1. In2S3 (diindium trisulfide) in #9: PBE atomic volume 28.1 Å^3/atom [lab value: In2S3 (R-3c): volume 21.83 Å³/atom (diffraction)]
2. Ba2ZnAsBi in #46, under uniaxial strain of +0.8% in the [100] direction: PBE longest Bi–X distance (X = first-shell neighbor) 2.911 angstrom, mean strain normal to the load axis -0.144 %
3. MgPbF4 in #31: LDA computed energy gap 4.25 eV
4. MoVS3Se, 2D sheet, fixed WMoS3Se cell: PBEsol mean distance to the closest neighbouring atom 2.360 angstrom, height difference Δz between the highest and lowest atoms 3.189 angstrom, average distance from the V site to its 6 nearest neighbors 2.376 angstrom
5. ZnMgSSe in #160: PET-MAD-S 1.6 (machine-learned potential) E_form -1.07 eV/atom
6. FeCo3 in #221: PBE net magnetic moment μ 1.80 μB per atom
7. phenacite-type trigermanium tetranitride, initial structure: P63: HSE06@PBE computed energy gap 3.60 eV
8. HgCd2Te3 in #119: PBEsol theoretical density 6.512 g/cc, mean distance to the closest neighbouring atom 2.813 angstrom, a 4.604 angstrom, lattice constant c 19.45 angstrom, average distance from the Hg site to its 4 nearest neighbors 2.820 angstrom
9. ZrSe2 (zirconium(IV) selenide) in #164, uniaxial [11-20] strain of -4.5%, laterally clamped: PBE+D3(BJ) minimum optical phonon frequency ω_min at the Γ point (imaginary modes negative) 112.7 cm⁻¹
10. B2 ZnAu in #221, at a pressure of 5 GPa: r2SCAN+SOC near-Fermi-level density of states (DOS, window half-width ≈ 0.2 eV) 0.221 states/eV per atom, average vF 14.98 10⁵ m/s
11. Zn5S4Te in #119: LDA E_form -0.80 eV/atom
12. theta-Al2O3 in C2/m, -2% biaxial strain in the (001) plane: PBEsol hole conductivity effective mass (directional harmonic mean) 4.211 m₀, mean in-plane normal stress in the tension-positive convention -7.229 GPa
13. TiHfPb2O6 in #38: LAK E_form -2.81 eV/atom
14. alpha-aluminium trifluoride, (0001)-plane biaxial strain: +1%: PBEsol energy difference ΔE with respect to the unstrained lattice 0.359 meV/atom
15. MgZnO2 in P3m1, +3% biaxial strain in the (0001) plane: LDA conduction-band effective mass 0.24 m₀
16. OsWP4 in #8: PBE theoretical density 9.336 g/cc, mean distance to the closest neighbouring atom 2.267 angstrom, a 10.85 angstrom, b-axis lattice constant 3.389 angstrom, lattice constant c 4.819 angstrom, lattice parameter β (conventional cell) 90.02 °
17. Bi2LiKO6 in #155, at a pressure of 12 GPa: PBEsol atomic volume 12.3 Å^3/atom
18. HgCdBr4 in #115, biaxially strained by +2% in the (001) plane, cell otherwise fixed: PBE+D3(BJ) average electronic part of the relative permittivity 4.181, n∞ (orientational average) 2.045
19. AlZnV2 in #123: SCAN near-Fermi-level density of states (DOS, window half-width ≈ 0.2 eV) 0.690 states/eV per atom, average vF 3.020 10⁵ m/s
20. L10 GaMn in #123: PBE near-Fermi-level density of states (DOS, window half-width ≈ 0.2 eV) 0.470 states/eV per atom, average vF 5.244 10⁵ m/s, electron spin polarization in an energy window around EF -27.77 %, largest local magnetic moment (spin contribution) 2.464 Bohr magnetons
21. WGeO4 in #65: PET-MAD-S 1.6 (machine-learned potential) compression modulus 265 GPa
22. TiZrO4 in Cmmm: LDA hole conductivity effective mass (directional harmonic mean) 1.934 m₀
23. AlGa2B3N6 in #146, at a pressure of 6 GPa: rev-vdW-DF2 conduction-band effective mass 0.34 m₀
24. CsPbSnI5 in Fmmm: revPBE+D3(BJ) computed minimum vertical band gap 1.704 eV